| Crystal | Space group | System | Theory | Result | measured |
|---|---|---|---|---|---|
| Ti$_{2}$SnO$_{6}$ | C222 | - | GGA-PBE | lattice constant a 5.787 Å; lattice constant b 10.32 Å; lattice constant c 6.448 Å; density 2.677 g/cm³; mean distance to the nearest neighbour 1.832 Å | - |
| BaPbHf2O6 | P4/mmm | at 10 GPa | r²SCAN | lattice constant a 4.074 Å; lattice constant c 8.143 Å; density 9.799 g/cm³; mean distance to the nearest neighbour 2.200 Å; mean distance from the Pb site to its 12 nearest neighbours 2.873 Å | - |
| BaCaHfTiO$_{6}$ | I$\bar{4}$ | - | LDA | lattice constant a 5.553 Å; lattice constant c 8.036 Å; density 6.699 g/cm³; mean distance to the nearest neighbour 2.088 Å; shortest distance from Ti to its first shell of neighbours 1.954 Å; longest distance from Ti to its first shell of neighbours 1.963 Å | - |
| Ce2GaScO6 | P4/mmm | at 10 GPa | LDA | lattice constant a 3.857 Å; lattice constant c 7.599 Å; density 7.212 g/cm³; mean distance to the nearest neighbour 2.049 Å; mean distance from the Ce site to its 12 nearest neighbours 2.714 Å | - |
| MnFe$_{2}$CoB$_{2}$ | Cmm2 | - | GGA-PBEsol | lattice constant a 4.104 Å; lattice constant b 7.120 Å; lattice constant c 6.992 Å; density 8.036 g/cm³; mean distance to the nearest neighbour 2.104 Å | - |
| Ni$_{3}$Fe | R$\bar{3}$m | - | GGA-PBEsol | lattice constant a 2.460 Å; lattice constant c 24.19 Å; density 9.115 g/cm³; mean distance to the nearest neighbour 2.460 Å | - |
| orthorhombic NbPO$_{5}$ | Pnma | +2% [100] uniaxial strain | GGA-PBEsol | lattice constant a 11.56 Å; lattice constant b 5.351 Å; lattice constant c 6.662 Å; density 3.285 g/cm³; mean distance to the nearest neighbour 1.638 Å; shortest distance from P to its first shell of neighbours 1.530 Å | NbPO5 (Pnma): a = 11.304, b = 5.316, c = 6.64 Å (diffraction, on the paper's own axes) |
| HfVS4 | P-6m2 | spins alternating (0001) planes | PBE+D3(BJ) | lattice constant a 3.341 Å; lattice constant c 11.76 Å; density 5.225 g/cm³; mean distance to the nearest neighbour 2.456 Å | - |
| R8 Ge | - | under an applied pressure of 2.5 GPa | GGA-PBE | lattice constant a 9.901 Å; lattice constant c 5.866 Å; density 5.812 g/cm³; mean distance to the nearest neighbour 2.493 Å; mean distance from the Ge site to its 4 nearest neighbours 2.502 Å | Ge (Fd-3m) at ambient pressure: density 5.323 g/cm³ (at STP) |
| Na$_{2}$Si$_{2}$Se$_{5}$ | Cmcm | biaxially strained by -1.5% in the (100) plane | GGA-PBEsol | lattice constant a 13.45 Å; lattice constant b 12.95 Å; lattice constant c 10.69 Å; density 3.545 g/cm³; mean distance to the nearest neighbour 2.413 Å; shortest distance from Na to its first shell of neighbours 2.948 Å | unstrained Na2Si2Se5 (phase not stated): density 3.47 g/cm³ (orthorhombic, experimental density) |
| rutile HfO$_{2}$ | - | biaxially strained by +2.4% in the (001) plane | GGA-PBE | lattice constant a 4.976 Å; lattice constant c 3.181 Å; density 8.875 g/cm³; mean distance to the nearest neighbour 2.100 Å; shortest distance from Hf to its first shell of neighbours 2.100 Å; longest distance from Hf to its first shell of neighbours 2.148 Å | unstrained HfO2 (phase not stated): density 10.108 g/cm³ (X-ray diffraction) |
| Al2PSb | R3m | - | GGA-PBEsol | lattice constant a 4.101 Å; lattice constant c 20.22 Å; density 3.496 g/cm³; mean distance to the nearest neighbour 2.448 Å | - |
| ordered Hf$_{0.5}$Zr$_{0.5}$N | P$\bar{3}$m1 | - | GGA-PBEsol | lattice constant a 3.199 Å; lattice constant c 15.68 Å; density 10.67 g/cm³; mean distance to the nearest neighbour 2.252 Å | - |
| Ta$_{3}$Mn$_{3}$Sb$_{2}$ | Pmm2 | biaxially strained by +1.2% in the (010) plane | GGA-PBE | lattice constant a 5.136 Å; lattice constant b 5.171 Å; lattice constant c 5.105 Å; density 11.65 g/cm³; mean distance to the nearest neighbour 2.621 Å; shortest distance from Sb to its first shell of neighbours 2.776 Å | - |
| WReS$_{4}$ | P$\bar{6}$m2 | under an applied pressure of 1.5 GPa | rev-vdW-DF2 | lattice constant a 3.148 Å; lattice constant c 12.04 Å; density 8.008 g/cm³; mean distance to the nearest neighbour 2.408 Å; shortest distance from W to its first shell of neighbours 2.412 Å; longest distance from W to its first shell of neighbours 2.412 Å | - |
| Hf$_{5}$NiSn$_{3}$ | P6$_{3}$/mcm | - | GGA-PBE | lattice constant a 8.576 Å; lattice constant c 5.803 Å | - |
| InBNP | P3m1 | under an applied pressure of 5 GPa | GGA-PBE | lattice constant a 3.328 Å; lattice constant c 5.673 Å; density 5.206 g/cm³; mean distance to the nearest neighbour 1.812 Å; mean distance from the In site to its 3 nearest neighbours 2.138 Å | - |
| TaPtS$_{4}$ | P2/m | - | PBE+D3(BJ) | lattice constant a 5.480 Å; lattice constant b 3.498 Å; lattice constant c 5.977 Å; density 7.309 g/cm³; mean distance to the nearest neighbour 2.428 Å; β of the conventional cell 90.50 ° | - |
| ordered W$_{0.5}$Mo$_{0.5}$O$_{3}$ | - | nanosheet, uniaxial strain of -2.4% parallel to the shortest primitive vector | GGA-PBE | lattice constant a 3.635 Å; lattice constant b 3.874 Å; mean distance to the nearest neighbour 1.779 Å; height between the outermost atoms 6.563 Å; shortest distance from Mo to its first shell of neighbours 1.680 Å; longest distance from Mo to its first shell of neighbours 2.136 Å | - |
| ordered In$_{0.5}$Al$_{0.5}$N | Cm | - | GGA-PBE | lattice constant a 12.23 Å; lattice constant b 3.334 Å; lattice constant c 5.827 Å; density 5.362 g/cm³; mean distance to the nearest neighbour 1.974 Å; β of the conventional cell 117.7 ° | - |
| CaSnZnO3 | P4mm | at 2 GPa | rev-vdW-DF2 | lattice constant a 3.923 Å; lattice constant c 11.54 Å; density 5.093 g/cm³; mean distance to the nearest neighbour 2.126 Å; shortest distance from Ca to its first shell of neighbours 2.266 Å; longest distance from Ca to its first shell of neighbours 2.269 Å | - |
| ordered InP$_{0.6}$As$_{0.4}$ | Cm | -1% [001] uniaxial strain | r²SCAN | lattice constant a 14.03 Å; lattice constant b 4.245 Å; lattice constant c 10.27 Å; density 5.086 g/cm³; mean distance to the nearest neighbour 2.568 Å; shortest distance from As to its first shell of neighbours 2.623 Å | - |
| Ba4MnFeO6 | Cc | - | PBE+U | lattice constant a 5.891 Å; lattice constant b 11.66 Å; lattice constant c 12.77 Å; β of the conventional cell 94.20 ° | - |
| Mn$_{5}$Ga$_{3}$Pb$_{2}$ | Cmcm | - | GGA-PBE | lattice constant a 4.455 Å; lattice constant b 12.99 Å; lattice constant c 11.74 Å | - |
| NbPtSe$_{2}$Te$_{2}$ | P2/m | under an applied pressure of 2 GPa | PBE+D3(BJ) | lattice constant a 5.609 Å; lattice constant b 3.651 Å; lattice constant c 6.730 Å; density 8.452 g/cm³; mean distance to the nearest neighbour 2.624 Å; shortest distance from Te to its first shell of neighbours 2.680 Å | - |
| ZnGeN$_{2}$ | R$\bar{3}$m | - | GGA-PBEsol | lattice constant a 2.957 Å; lattice constant c 15.07 Å; density 7.249 g/cm³; mean distance to the nearest neighbour 2.078 Å | - |
| Pb$_{4}$S$_{2}$SeTe | Pm | biaxially strained by +2.25% in the (100) plane | rev-vdW-DF2 | lattice constant a 4.296 Å; lattice constant b 4.454 Å; lattice constant c 12.68 Å; density 7.527 g/cm³; mean distance to the nearest neighbour 2.921 Å; shortest distance from S to its first shell of neighbours 2.818 Å | - |
| ordered Si$_{1.5}$Ge$_{0.5}$C | Imm2 | biaxially strained by -2% in the (001) plane | r²SCAN | lattice constant a 3.174 Å; lattice constant b 9.914 Å; lattice constant c 4.875 Å; density 3.917 g/cm³; mean distance to the nearest neighbour 1.975 Å; shortest distance from Si to its first shell of neighbours 1.908 Å | - |
| WMoC | I-4m2 | -1.6% uniaxial strain along [110] | GGA-PBEsol | lattice constant a 4.252 Å; lattice constant c 8.017 Å; density 13.38 g/cm³; mean distance to the nearest neighbour 2.074 Å; shortest distance from W to its first shell of neighbours 2.057 Å; longest distance from W to its first shell of neighbours 2.126 Å | - |
| Sc$_{2}$InAl$_{2}$N$_{5}$ | I4/mmm | - | GGA-PBEsol | lattice constant a 3.114 Å; lattice constant c 21.67 Å; density 5.194 g/cm³; mean distance to the nearest neighbour 2.034 Å; shortest distance from Al to its first shell of neighbours 1.920 Å; longest distance from Al to its first shell of neighbours 2.203 Å | - |
| AlB$_{5}$N$_{6}$ | R32 | biaxially strained by -1% in the (0001) plane | PBE+D3(BJ) | lattice constant a 4.481 Å; lattice constant c 19.35 Å; density 2.443 g/cm³; mean distance to the nearest neighbour 1.472 Å; shortest distance from Al to its first shell of neighbours 1.713 Å; longest distance from Al to its first shell of neighbours 1.713 Å | - |
| rock-salt SnAs | Fm$\bar{3}$m | - | GGA-PBEsol | lattice constant a 5.716 Å; density 6.888 g/cm³; mean distance to the nearest neighbour 2.858 Å | a = 5.725 Å (NaCl-type, diffraction) |